DFT results

* orthorhombic manganese diboride in #55: r2SCAN energy of formation -0.18 eV/atom; vs measured: MnB2 (hexagonal, P6/mmm): formation enthalpy = -94.1 kJ/mol (298.15 K)
* cubic strontium diazenide in #205: PBE energy of formation -0.32 eV/atom
* orthorhombic CaPt2Zn3 intermetallic in #63: r2SCAN density 9.34 g/cm³, cohesive energy 3.58 eV/atom, states at Fermi level 0.27 per eV per atom
* triclinic Sr4MnO5 (strontium manganese oxide) in #2: r²SCAN+U volume 16.0 Å³/atom
* cubic LaAgSn intermetallic in #216: r2SCAN net moment 0.00 μB/atom
* cubic Pb2VCl6 (lead vanadium chloride) in #225: PBE density 5.15 g/cm³, energy above competing phases 169 meV/atom, cohesive energy 3.25 eV/atom, states at Fermi level 0.31 per eV per atom
* monoclinic Eu2Pt2In intermetallic in #15: r2SCAN energy of formation -1.00 eV/atom
* hexagonal YCo3B2 (yttrium cobalt boride) in #191: r2SCAN shear modulus 140.2 GPa, Young's modulus 344 GPa
* hexagonal BaSrF4 (barium strontium fluoride) in #174: r2SCAN volume 16.3 Å³/atom
* monoclinic Lu4Cu3ZnO12 (lutetium copper zinc oxide) in #6: r2SCAN (remark: the magnetic order is undecided) largest atomic moment 0.18 μB, magnetisation 0.05 T, size of the spin polarisation at Fermi level 3 %, lead of parallel spins over the best other order 0.0 meV per magnetic atom
* orthorhombic YPd2Cu3 intermetallic in #44: r2SCAN net moment 0.00 μB/atom
* AgAuIn6Bi2 in P4mm: r2SCAN calculated band gap 0.00 eV
* LiZnSb in F-43m: HSE06 volume 20.6 Å³/atom
* tetragonal YOsC (yttrium osmium carbide) in #131: PBE volume 16.6 Å³/atom
* tetragonal Ti4WSi3 (titanium tungsten silicide) in #140: r2SCAN bulk modulus 171 GPa
* rhombohedral LuGeSe3 in #148, gap: HSE06, wavelength: 589, thickness: 500: r²SCAN+rVV10 with independent particles and HSE06's gap electronic permittivity by independent particles 7.20
* CsK2Au3Sb2 in R-3m: r²SCAN+rVV10 volume 31.1 Å³/atom
* Pd2PtAu in R-3m: r2SCAN density 16.06 g/cm³, cohesive energy 4.36 eV/atom, states at Fermi level 1.12 per eV per atom
* RuO2 in Pa-3: r2SCAN net moment 0.00 μB/atom
* rhombohedral potassium niobium oxide: r²SCAN+rVV10 energy of formation -2.83 eV/atom; vs measured: KNbO3 (orthorhombic perovskite, Amm2): formation enthalpy = -1336 kJ/mol (powder, 298 K, oxide melt solution calorimetry with thermochemical cycle)
* Na3TaTe4 in P-43m: r2SCAN volume 54.1 Å³/atom
* RbF·H2O in Pnma: r²SCAN+rVV10 calculated least direct gap 6.31 eV
* orthorhombic FrFeF4 (francium iron fluoride) in #51: r²SCAN+U volume 17.2 Å³/atom
* rhombohedral LaGaO3 in R-3c, gap: HSE06, wavelength: 589, thickness: 500: r²SCAN with independent particles and HSE06's gap, at long wavelengths long-wave refractive index by independent particles 2.07, long-wave birefringence by independent particles 0.046
* hexagonal Fe2WN3 (iron tungsten nitride) in #187: r2SCAN energy of formation -0.25 eV/atom
* trigonal CuMn2F6 (copper manganese fluoride) in #150: r2SCAN density 4.33 g/cm³, cohesive energy 4.25 eV/atom
* tetragonal NaMn2AsS in #99: r2SCAN largest atomic moment 3.89 μB, magnetisation 0.00 T, lead of parallel spins over the best other order -501 meV per magnetic atom
* tetragonal Li3MgPt2Sb2 (lithium magnesium platinum antimonide) in #122: r2SCAN density 8.59 g/cm³, energy above competing phases 39 meV/atom, cohesive energy 3.59 eV/atom, states at Fermi level 0.19 per eV per atom
* rhombohedral LiLa2AuO6 (lithium lanthanum gold oxide) in #148: r2SCAN volume 12.3 Å³/atom
* hexagonal La3VAs5 (lanthanum vanadium arsenide) in #193: PBE energy of formation -1.11 eV/atom
* monoclinic Lu2NbO5(OH) in #4: r2SCAN density 7.60 g/cm³, energy above competing phases 131 meV/atom, cohesive energy 6.51 eV/atom
* cubic lithium bismuthide: HSE06 calculated least direct gap 1.63 eV